DFT results

KScTi2O6 (No. 123) | DFT (PBE) | orientationally averaged effective hole mass (harmonic average): 1.442 mₑ | C11: 273.2 GPa | C12: 125.1 GPa | C13: 103.1 GPa | C33: 375.3 GPa
CuGaAsCl, sheet | r2SCAN meta-GGA (remark: doubtful) | WF: 4.34 eV
ordered Rh2P0.5As0.5 (No. 166) | PET-OMat-S (machine-learned potential) | enthalpy of formation: -0.60 eV/atom
MgGa2GeN4 (No. 25), +1% biaxial strain in the (001) plane | PET-MAD-S 1.6 (machine-learned potential) (remark: without LO-TO splitting) | highest optical phonon frequency at Γ: 767 cm^-1
ordered MoSe0.5S1.5, sheet, -0.8% uniaxial strain along a shortest lattice vector | HSE06@PBE | electron affinity χ: 3.55 eV
AsAlN2 (No. 156) | PET-OMat-S (machine-learned potential) | enthalpy of formation: -0.25 eV/atom
CsPbCl2Br (No. 123), -2.4% biaxial strain in the (100) plane | PBEsol+D3(BJ) | calculated band gap Eg: 1.22 eV; vs observed: unstrained CsPbCl2Br (alloy, Pnma): band gap = 2.88 eV
SnGe6C (No. 156) | rev-vdW-DF2 | electronic density of states near the Fermi level (within about 0.2 eV): 0.057 states/eV per atom
HfSi3O8 (No. 12), on the lattice of GeSi3O8 | HSE06@PBE | calculated direct gap Eg,dir: 5.669 eV
ordered MnSe0.5Te0.5 (No. 187) | DFT (PBEsol) | mean Fermi velocity ⟨vF⟩: 3.348 10⁵ m/s | maximum atom-resolved spin moment: 3.768 μB
As2S3, sheet | TPSS | electron affinity χ: 4.34 eV
marcasite-type OsP2 (No. 58) | r2SCAN meta-GGA (remark: doubtful) | mean electronic dielectric constant ε∞: 16.17 | orientationally averaged refractive index in the long-wavelength limit: 4.021
KBiTi2O6 (Amm2), on the lattice of KBiHf2O6 | DFT (PBEsol) | orientationally averaged effective hole mass (harmonic average): 1.670 mₑ
In4AlGa3N7P (No. 6) | GFN1-xTB (tight binding) | V/N: 15.9 Å^3/atom
Ag3Sb (P-6m2), +2% biaxial strain in the (0001) plane | vdW-DF2 | calculated band gap Eg: 0.00 eV; vs observed: unstrained Ag3Sb (phase not stated): band gap = 0 eV (metallic, no gap)
ordered AlP0.5As0.5 (No. 31) | r2SCAN meta-GGA | V/N: 21.7 Å^3/atom
O3-NaCoO2 (R-3m), at 5 GPa | revPBE | orientationally averaged effective hole mass (harmonic average): 3.755 mₑ
Pb4S2SeTe (No. 6), +0.75% biaxial strain in the (100) plane | rev-vdW-DF2 | calculated band gap Eg: 0.31 eV
MnCoPdNi (No. 47), +1% biaxial strain in the (001) plane | DFT (PBEsol) | electronic density of states near the Fermi level (within about 0.2 eV): 1.228 states/eV per atom | spin polarization near EF: -16.69 % | maximum atom-resolved spin moment: 3.189 μB | strain energy per atom: 1.423 meV/atom | mean in-plane stress σ∥ (positive = tensile): 2.180 GPa
ordered InSe0.75S0.25 (No. 156) | TPSS | orientationally averaged effective hole mass (harmonic average): 0.174 mₑ
ordered HgS0.5Se0.5 (No. 156), -3.6% biaxial strain in the (0001) plane | Stillinger-Weber (force field) | wavenumber of the lowest-lying optical phonon at the Brillouin zone centre (negative if imaginary): 49.41 cm^-1
HgMg3S2Te2 (P3m1) | PET-OMat-S (machine-learned potential) | incompressibility: 40 GPa
HfSe2 (No. 205) | LDA+SOC (remark: doubtful: it includes the strain energy of another functional's geometry) | enthalpy of formation: -1.02 eV/atom
GeSi2N4 (No. 9), -2% biaxial strain in the (001) plane | GFN1-xTB (tight binding) (remark: doubtful) | orientationally averaged effective hole mass (harmonic average): 2.594 mₑ
VIrSi2 (No. 26) | DFT-LDA | enthalpy of formation: -0.43 eV/atom
Ge7Si (P3m1), -1% biaxial strain in the (0001) plane | GFN1-xTB (tight binding) | strain energy per atom: 2.279 meV/atom | mean in-plane stress σ∥ (positive = tensile): -1.536 GPa
R8 Si (No. 148), +1% biaxial strain in the (0001) plane | r2SCAN meta-GGA | strain energy per atom: 2.193 meV/atom | mean in-plane stress σ∥ (positive = tensile): 1.990 GPa
GaVCSn (P3m1) | revPBE | net magnetic moment μ: 0.10 μB/atom
MgGeO3 (No. 155), at 4 GPa | rigid-ion Morse (force field) | V/N: 9.6 Å^3/atom; vs observed: MgGeO3 (C2/c) at ambient pressure: volume = 10.88 Å³/atom (293 K, diffraction)
WS3 (No. 221), -2.4% biaxial strain in the (111) plane | r2SCAN meta-GGA | lattice parameter along the a axis: 4.638 Å | ρ: 4.670 g/cc | mean nearest-neighbor separation: 2.319 Å | shortest bond length from W to its first coordination sphere: 2.319 Å | maximum distance from W to its first-shell neighbors: 2.319 Å | perpendicular strain ε⊥ along the (111) normal: 2.885 %
Sb2SeTe2, sheet, -0.75% uniaxial strain along a shortest lattice vector | r2SCAN meta-GGA (remark: doubtful) | electron affinity χ: 4.13 eV
CdI2-type TiTe2 | optB88-vdW | electronic density of states near the Fermi level (within about 0.2 eV): 0.467 states/eV per atom | mean Fermi velocity ⟨vF⟩: 3.713 10⁵ m/s